We ran r2SCAN, from the Fermi surface on PaOs2 in Cmc21 and found that its average plasma frequency is 2.71 eV. When monoclinic ZnWO4 is calculated with DFT-r2SCAN, the density is 7.91 g/cm3, the energy above the convex hull of competing phases is -54 meV per atom and the E_coh is 5.61 eV atom⁻¹. In experiments on ZnWO4 (P2/c), the density is 7.87 g/cm³. We ran optB86b-vdW on CsNdCuTe3 in Cmcm and found that its volume is 35.3 Å^3/atom. We ran r2SCAN+D4 on ScAl2C2 in P-3m1 and found that its volume is 11.5 Å^3/atom. We ran DFT-r2SCAN on the (10-10) surface of wurtzite CdSe in P63mc and found that its VBM depth below vacuum is 5.96 eV. Experimentally, CdSe (P63mc) has an ionisation energy of 6.62 eV (photoemission). We ran Boltzmann equation in r2SCAN on Mg3ZnS4 in P3m1 (temperature: 300, grain: 20) and found that its average lattice thermal conductivity at room temperature from the Boltzmann transport equation with r2SCAN is 16.16 W m-1 K-1, its lattice contribution to the thermal conductivity along the least conducting axis at room temperature, calculated by solving the BTE with the r²SCAN functional is 11.12 W m-1 K-1, its highest-to-lowest directional ratio of lattice thermal conductivity κ_l at room temperature obtained by solving the BTE with r2SCAN force constants is 1.68, its ⟨Γ/ω⟩ (phonon BTE, r2SCAN, 300 K) is 1.00 %, its Wigner coherence term as a fraction of the total lattice thermal conductivity at room temperature (r2SCAN, Boltzmann transport) is 0.84 % and its average lattice thermal conductivity at room temperature for a grain size of 20 nm (r2SCAN) is 4.8 W m-1 K-1. We ran DFT-r2SCAN on the (110) surface of Sr2HgGe in Fm-3m and found that its surface energy γ is 0.64 J/m². When LiCdSb in F-43m is calculated with DFT-r2SCAN, the computed band gap E_g is 0.77 eV. When MoOF2 in Cmcm is calculated with r2SCAN+U+rVV10, the K_0 is 78 GPa. When GaSi3Se in P-3m1 is calculated with r2SCAN+rVV10, the shear elastic modulus is 33 GPa and the Young's modulus E is 81 GPa. We ran a learned potential, on a structure that the potential relaxed and DFT didn't on Zr17Al7 in P-6m2 and found that its MLIP-relaxed volume (no DFT relaxation) is 20.62 Å^3/atom, its MLIP formation energy (MLIP-relaxed structure, no DFT relaxation) is -0.293 eV atom⁻¹ and its machine-learned force field energy above the hull of competing phases (MLFF-optimised geometry, not optimised by DFT) is 46 meV per atom. We ran DFT-r2SCAN on La4Sb3 in I4/mmm and found that its α²F-weighted log-average phonon energy from r2SCAN is 6.6 meV, its clean-limit London penetration depth (r2SCAN) is 137 nm, its intrinsic coherence length ξ_0 from r²SCAN is 42 nm, its Fermi-surface variation of the superconducting energy gap Δ calculated with r2SCAN is 148 % and its electron–phonon coupling constant times mean square phonon energy in r2SCAN is 62 meV².